We ran r2SCAN+rVV10 on Tl2SnS3 (space group P2_1/m) and found that its volume is 25.4 Å³ per atom. Measurements on Tl2SnS3 (C2/m) find a volume of 27.15 Å³/atom (diffraction).
We ran DFT (r2SCAN) on BiCoAsO6 (space group C2) and found that its largest atomic moment is 0.71 μB, its magnetisation is 0.00 T and its lead of parallel spins over the best other order is -1 meV per magnetic atom.
When Ba3SiO2 (space group P-42m) is calculated with DFT (r2SCAN), the energy of formation is -2.03 eV per atom.
When LaGdAsTe (space group P2_1/m) is calculated with DFT-PBE, the largest atomic moment is 6.91 μB, the magnetisation is 0.00 T, the size of the spin polarisation at Fermi level is 0.0 % and the lead of parallel spins over the best other order is -6 meV per magnetic atom.
We ran hybrid DFT (HSE06) on CaCu2S2 (space group Pnnm) and found that its theoretical band gap is 1.60 eV.
We ran DFT (r2SCAN) on MgZnTiO4 (space group Imma) and found that its net moment is 0.00 μB per atom.
When Lu2Tl3 (space group Fdd2) is calculated with DFT (r2SCAN), the energy of formation is -0.26 eV per atom.
We ran hybrid DFT (HSE06) on Lu2O2(SeO3) (space group Cc) and found that its volume is 13.1 Å³ per atom.
When CoFeF6 (space group P2_1/c) is calculated with r2SCAN+U, the density is 3.74 g/cm³ and the energy above competing phases is 4 meV/atom.
We ran DFT (r2SCAN) on CsCd2ScTe4 (space group P3m1) and found that its energy of formation is -1.00 eV per atom.
When KRu3O6 (space group P-1) is calculated with DFT (r2SCAN), the largest atomic moment is 0.34 μB and the magnetisation is 0.00 T.
We ran DD-RSH-CAM on LiBO2 (space group Pna2_1) and found that its theoretical excess of the least direct gap over the band gap by DD-RSH-CAM is 0.30 eV.
We ran r2SCAN+rVV10 on MnFeO3(OH) (space group Pm) and found that its volume is 8.5 Å³ per atom.
When CaLaMn2Si2 (space group P4mm) is calculated with DFT (r2SCAN), the density is 4.46 g/cm³, the energy above competing phases is 18 meV/atom, the cohesive energy is 4.18 eV/atom and the states at Fermi level is 0.51 per eV per atom.
We ran PBEsol+U+V (U and V by linear response) on Li2FeO3 (space group C2) (element: Fe) and found that its largest moment of an atom by PBEsol+U+V is 3.88 μB.
We ran DFT (r2SCAN) on ReFeB (space group Pnma) (no spin) and found that its shear modulus is 178 GPa and its Young's modulus is 462 GPa.